When ZrPdSn in F-43m is calculated with PBEsol, the volume is 20.9 A^3/atom. Experiment gives it a volume of 21.05 Å³/atom (diffraction). We ran PBEsol on C15 TaCo2 in Fd-3m and found that its volume is 12.2 A^3/atom. As measured, it has a volume of 12.59 Å³/atom (diffraction). We ran TM on CsNaCd2P2 in P-3m1 (remark: doubtful: it relaxed to a cell whose proportions differ from the given one's by over 8%) and found that its volume is 25.3 A^3/atom. We ran PET-OMAD-S (machine-learned potential) on Hf$_{3}$TaBi$_{2}$P$_{2}$ in P3m1 and found that its volume is 20.3 A^3/atom. We ran PBEsol on ordered Hg$_{0.2}$Zn$_{0.8}$S$_{0.4}$Se$_{0.6}$ in R3m and found that its volume is 22.3 A^3/atom. We ran LDA on Sn$_{3}$Sb$_{2}$Se$_{6}$ in P$\bar{3}$1m and found that its volume is 27.3 A^3/atom. When In$_{2}$AlN$_{3}$ in P$\bar{3}$m1 (under an applied pressure of 3 GPa) is calculated with r²SCAN, the volume is 11.0 A^3/atom. We ran PBEsol on CdPb3Sn2S6 in Pm (at 6 GPa) and found that its volume is 22.2 A^3/atom.